formula, space group, measured, method, V(300 K) from r2SCAN with phonon contributions [Å³/atom]
GaNbRh₂, "I4/mmm, #139", -, "r2SCAN+rVV10, at 300 K with vibrations", 14.71
NPtTi₂, "Cmcm, #63", -, "r2SCAN, at 300 K with vibrations", 12.75
N₄ScTi₃, "R3̄m, #166", -, "r2SCAN, at 300 K with vibrations", 9.99
InO₄V, "Cmcm, #63", volume 13.53 Å³/atom (diffraction), "r2SCAN, at 300 K with vibrations", 13.67